## HfCo2 in P63/mmc
DFT-r2SCAN results
formation energy: -0.26 eV per atom
measured: HfCo2 (Fd-3m): formation enthalpy -118.2 kJ/mol (298 K, direct synthesis calorimetry)

## Mg5Nb4O15 in P1
DFT-r2SCAN results
formation energy: -2.95 eV per atom

## Al4GeO8 in P21/c
DFT-r2SCAN results
formation energy: -2.94 eV per atom

## Hf3Sr2O8 in C2/m
DFT-r2SCAN results
formation energy: -3.62 eV per atom